[r²SCAN] NbO2 [I41/amd], -1.5% biaxial strain in the (110) plane: density of states within about 0.2 eV of the Fermi energy = 0.230 states/eV per atom, elastic strain energy = 5.018 meV atom⁻¹, mean in-plane normal stress in the tension-positive convention = -4.285 GPa
[GGA-PBEsol] CaMnBi2 [P4/nmm]: volume = 26.0 A^3/atom; vs observed: volume = 28.05 Å³/atom (diffraction)